First-principles data

Calculations on MoP (P$\bar{6}$m2) (+1.5% biaxial strain in the (10-10) plane) with r2SCAN yield a density of electronic states g(E) within roughly 0.2 eV on either side of the Fermi level of 0.373 states/eV per atom, a ⟨v$_{F}$⟩ of 6.359 10⁵ m/s, a Drude plasma energy ħω_p averaged over directions of 5.426 eV, a direction-averaged ρλ of 11.64 10⁻¹⁶ Ω m², an energy relative to the unstrained structure of 9.529 meV per atom and a direction-averaged in-plane stress σ$_{ip}$ (positive for tension) of 6.936 GPa. With r2SCAN, we obtain for CuAu-type NaBi a density of electronic states g(E) within roughly 0.2 eV on either side of the Fermi level of 0.333 states/eV per atom and a ⟨v$_{F}$⟩ of 12.06 10⁵ m/s. Calculations on bcc Mo (+1% uniaxial strain along [111]) with PBEsol yield a density of electronic states g(E) within roughly 0.2 eV on either side of the Fermi level of 0.615 states/eV per atom, a ⟨v$_{F}$⟩ of 8.074 10⁵ m/s, a Drude plasma energy ħω_p averaged over directions of 8.769 eV, an ab-plane unscreened plasma frequency of 8.752 eV, an unscreened plasma frequency along c of 8.803 eV and a direction-averaged ρλ of 5.937 10⁻¹⁶ Ω m². As measured, Mo (Im-3m) has a product of resistivity and mean free path of 6.2 10⁻¹⁶ Ω m² (film, 295 K, by Fuchs' model, Fuchs-Sondheimer fit of resistivity against thickness). As measured, unstrained Mo (Im-3m) has a plasma energy of 7.5 eV, a plasma energy of 5.78 eV (from infrared Drude fit, optical) and a plasma energy of 7.46 eV (Drude fit by eye to infrared optical constants). With RPBE, we obtain for Cu3Au-type Ag$_{3}$Au (on the lattice of Ag3In) (remark: doubtful) a density of electronic states g(E) within roughly 0.2 eV on either side of the Fermi level of 0.319 states/eV per atom. With PW91, we obtain for tetragonal Pt$_{2}$Si a density of electronic states g(E) within roughly 0.2 eV on either side of the Fermi level of 0.246 states/eV per atom and a ⟨v$_{F}$⟩ of 10.59 10⁵ m/s. Calculations on VC$_{2}$ (P6/mmm) (on the lattice of VB2) with r2SCAN yield a density of electronic states g(E) within roughly 0.2 eV on either side of the Fermi level of 0.692 states/eV per atom, a ⟨v$_{F}$⟩ of 5.019 10⁵ m/s, a spin polarization P close to the Fermi level of 37.80 % and a highest spin moment of any atom of 0.646 Bohr magnetons. Calculations on Y$_{2}$C (R$\bar{3}$m) (at 3 GPa) with PBEsol yield a density of electronic states g(E) within roughly 0.2 eV on either side of the Fermi level of 0.924 states/eV per atom, a ⟨v$_{F}$⟩ of 2.323 10⁵ m/s, a Drude plasma energy ħω_p averaged over directions of 2.763 eV, an ab-plane unscreened plasma frequency of 3.055 eV, an unscreened plasma frequency along c of 2.057 eV and a direction-averaged ρλ of 16.19 10⁻¹⁶ Ω m². With PBE, we obtain for TiTaVC2 (R3m) a density of electronic states g(E) within roughly 0.2 eV on either side of the Fermi level of 0.428 states/eV per atom.